Calculated properties

* Rb2TiO3 (No. 64): r2SCAN heat of formation -2.62 eV/atom
* TlCuSb2Te4 (No. 36), temperature: 300: scattering in proportion to the density of states in r2SCAN with spin-orbit coupling undoped Seebeck coefficient at room temperature (scattering rate proportional to the DOS) -255 μV K⁻¹
* CsNaCdTe2 (No. 119): r2SCAN heat of formation -1.02 eV/atom
* Nb3B2H3 (Pmmn): r2SCAN bulk elastic modulus 225 GPa
* CuMn2F6 (No. 12): r2SCAN+U mean atomic volume 12.2 Å³ per atom
* CoCl2 (No. 166): PBE max. atomic moment 2.51 μB, volume magnetization μ0M 0.00 T, energy of the lowest non-ferromagnetic order relative to the ferromagnetic state -1 meV per magnetic atom; vs expt.: ordered moment 3.1 μB (rhombohedral, for Co, neutron diffraction)
* HoLuS3 (R32): r2SCAN+rVV10 mean atomic volume 24.1 Å³ per atom
* Ba9FeO10 (No. 164): r2SCAN+U theoretical density 5.64 g/cc, energy relative to competing phases 65 meV per atom
* SrEuAs2 (No. 189): r2SCAN+rVV10 heat of formation -1.32 eV/atom
* Li2BeSi (No. 216): r2SCAN heat of formation -0.17 eV/atom
* Tl3BiSe3 (No. 160): r2SCAN+rVV10 theoretical density 8.25 g/cc, energy relative to competing phases 59 meV per atom, E_coh 2.95 eV/atom
* LuAgF4 (No. 140), gap: HSE06, wavelength: 589, thickness: 500: r2SCAN with independent particles and HSE06's gap, at long wavelengths index of refraction n(λ → ∞) at the independent-particle level 1.61, Δn(ω→0) in the IPA 0.007
* RbLuTiO4 (No. 11): PBE net spin moment 0.00 μB per atom
* NaBaAlH6 (No. 216): G0W0 from r2SCAN, before the exciton calculated G₀W₀ quasiparticle gap (excitonic effects neglected) 5.20 eV
* BaCeN2 (P63/mmc): r2SCAN heat of formation -1.28 eV/atom
* RbCu2As (No. 141): HSE06 calculated direct band gap 1.84 eV, theoretical density 4.22 g/cc
* LiFe2F6 (No. 3): r2SCAN+U mean atomic volume 11.3 Å³ per atom; vs expt.: LiFe2F6 (P42nm): volume 11.34 Å³/atom (diffraction)
* ScRuZn (No. 63): r2SCAN net spin moment 0.08 μB per atom
* ZnSO4 (Pnma): r2SCAN electronic dielectric permittivity εel (r2SCAN meta-GGA) 2.86
* Ti2MoCu2 (No. 139): r2SCAN heat of formation -0.16 eV/atom
* Tl2MoO4 (No. 5): PBE mean atomic volume 21.3 Å³ per atom; vs expt.: Tl2MoO4 (P-3m1): volume 19.68 Å³/atom (350 K, diffraction)
* tetragonal LiMnO2 (No. 141): PBEsol+DMFT at 600 K magnetic-ion character at the poorer band edge in DMFT, set to 0 if gapless or if a wide band determines the gap 58 %, DMFT lasting moment m averaged over the Mn sites 3.9 μB
* Li4ZnIrO6 (No. 5): r2SCAN energy relative to competing phases 19 meV per atom
* SrMoO4 (I41/amd): r2SCAN bulk elastic modulus 67 GPa; vs expt.: SrMoO4 (I41/a): bulk modulus 72.6 GPa (adiabatic, Hill average from single-crystal elastic constants, ultrasonic pulse)